First-principles data

mBEEF run on antiperovskite Ba3SnO (Pm-3m), +3.6% biaxial strain in the (110) plane, other dimensions held finished: E_strained − E_unstrained = 20.76 meV per atom, mean in-plane stress (negative in compression) = 2.829 GPa
HISS run on L12 TiIr3, pressurized to 2 GPa finished: calculated VBM–CBM gap = 0.00 eV
DFT-HSE06 run on CrN (I4/mmm), -1% biaxial strain in the (110) plane finished: maximum local spin moment = 2.713 μ_B; vs experiment: unstrained CrN (orthorhombic antiferromagnetic, Pnma): ordered moment = 2.36 μB (for Cr, neutron diffraction)
DFT-r2SCAN run on W2MoCo2Si4 (P3m1) finished: c33 = 299.7 GPa, c44 = 76.27 GPa, Poisson's ratio (Hill) = 0.373, longitudinal acoustic velocity (polycrystalline average) = 5.613 km/s, polycrystalline transverse sound velocity = 2.523 km/s, Debye temperature from elastic constants = 345.3 K
LAK run on Ta2W3C2N3 (P3m1) finished: calculated VBM–CBM gap = 0.00 eV
DFT-HSE06 run on Cs3SbO4 (#44) finished: lattice parameter along the a axis = 6.722 Å, b lattice parameter = 9.207 Å, unit cell dimension c = 7.044 Å, density = 4.453 g/cm³, ⟨d_NN⟩ = 2.232 Å
DFT-PBEsol run on KTiTe2 (#160) finished: near-Fermi-level density of states (DOS, window half-width ≈ 0.2 eV) = 0.479 states/eV per atom, Fermi-surface average of v_F = 1.675 10⁵ m/s, degree of spin polarisation around E_F = 55.02 %, G_H = 19.91 GPa, Young's modulus E in the Hill approximation = 49.88 GPa, c11 = 53.50 GPa
PBEsol+SOC run on Ni2Co5Cu (Cmmm) finished: near-Fermi-level density of states (DOS, window half-width ≈ 0.2 eV) = 1.104 states/eV per atom, maximum local spin moment = 1.630 μ_B, maximum absolute local orbital moment = 0.078 μ_B
MACE-MPA-0 (machine-learned potential) run on K2HfTaO6 (#123) finished: G_H = 81.88 GPa, Young's modulus E in the Hill approximation = 207.5 GPa, c11 = 250.5 GPa, c12 = 120.5 GPa, c13 = 73.77 GPa, c33 = 300.7 GPa
PET-OMat-S (machine-learned potential) run on Cd2GeSiN4 (#121) finished: minimum optical phonon frequency ω_min at the Γ point (imaginary modes negative) = 124.0 1/cm
DFT-r2SCAN run on TlAuCdS2 (#13) finished: formation energy = -0.48 eV atom⁻¹
DFT-r2SCAN run on In4GaAs5 (#82) finished: lattice parameter along the a axis = 9.512 Å, unit cell dimension c = 6.021 Å, density = 5.508 g/cm³, ⟨d_NN⟩ = 2.552 Å
PET-OMat-S (machine-learned potential) run on Zr2HfCu3 (#123) finished: average volume per atom = 17.2 Å³ per atom
DFT-PBEsol run on simple cubic Si, (001)-plane biaxial strain: +0.75% finished: near-Fermi-level density of states (DOS, window half-width ≈ 0.2 eV) = 0.429 states/eV per atom, Fermi-surface average of v_F = 13.23 10⁵ m/s
MACE-MPA-0 (machine-learned potential) run on TiFeCo4 (#216) finished: bulk modulus B = 209 GPa
DFT-r2SCAN run on NiAs-type BaO (#194), (10-10)-plane biaxial strain: -3% finished: CBM effective mass = 0.57 mₑ; vs experiment: unstrained BaO (phase not stated): electron mass = 0.59 m_e (600 K, Hall mobility)
MACE-MPA-0+D3(BJ) (machine-learned potential) run on TeAs2 (#164), uniaxial strain ε = +0.75% along [1-100] finished: average volume per atom = 24.4 Å³ per atom
HSE06+BSE run on BaSc2Al2O7 (#176), pressurized to 4.5 GPa finished: ground-state direct-exciton binding energy = 1.382 eV, lowest dipole-allowed exciton energy = 5.530 eV, refractive index at 589 nm including excitonic effects = 1.854
DFT-HSE06 run on Fe3Se4 (#227) (remark: not the ground state) finished: formation energy = -0.40 eV atom⁻¹; vs experiment: Fe3Se4 (C2/m): formation enthalpy = -235 kJ/mol, or -0.348 eV per atom (give or take 0.044, at 298 K)
MS-B86bl run on Cr3NiP4 (#6) finished: near-Fermi-level density of states (DOS, window half-width ≈ 0.4 eV) = 0.440 states/eV per atom, degree of spin polarisation around E_F = -12.46 %, maximum local spin moment = 1.349 μ_B
DFT-HSE06 run on Cs2ZrBr5Cl (#107) finished: density = 3.865 g/cm³, ⟨d_NN⟩ = 2.878 Å, lattice parameter along the a axis = 7.843 Å, unit cell dimension c = 11.06 Å, average Cs-site bond length (12 nearest neighbors) = 3.922 Å
DFT-r2SCAN run on In2Al3N3P2 (#160) finished: formation energy = -0.52 eV atom⁻¹
N12-SX run on CaMgO4 (#2), P-1 chemical order, 58% hetero-pairs (remark: doubtful: it includes the strain energy of another functional's geometry) finished: total-energy difference E − E(ordered P21/c) = 13.17 meV per atom
vdW-DF-C09 run on LaZnHfAs3 (#11) (remark: doubtful: it includes the strain energy of another functional's geometry) finished: formation energy = -0.94 eV atom⁻¹
HSE06+D3(BJ) run on GeSe (Pmma) finished: near-Fermi-level density of states (DOS, window half-width ≈ 0.2 eV) = 0.019 states/eV per atom
DFT-HSE06 run on Au5In (#10) finished: near-Fermi-level density of states (DOS, window half-width ≈ 0.2 eV) = 0.239 states/eV per atom, ΔE relative to R32 = 3.72 meV per atom
PBEsol+D3(BJ) run on CuClI (#2), +1.5% [100] uniaxial strain, lateral dimensions fixed finished: near-Fermi-level density of states (DOS, window half-width ≈ 0.2 eV) = 0.593 states/eV per atom
AM05 run on RuNi5Cu2 (#187) finished: near-Fermi-level density of states (DOS, window half-width ≈ 0.2 eV) = 1.684 states/eV per atom, degree of spin polarisation around E_F = -63.57 %, maximum local spin moment = 0.642 μ_B
DFT-HSE06 run on Sr2MnBr6 (#148) finished: maximum local spin moment = 4.566 μ_B
rVV10 run on C4H4TlI3N2 (#2), pressurized to 4 GPa (remark: doubtful) finished: direction-averaged hole mass m_h (harmonic mean) = 1.806 mₑ
DFT-r2SCAN run on YCo2Ge2 (I4/mmm) finished: average volume per atom = 15.5 Å³ per atom
DFT-r2SCAN run on Ti2Ni2In (#127) finished: formation energy = -0.45 eV atom⁻¹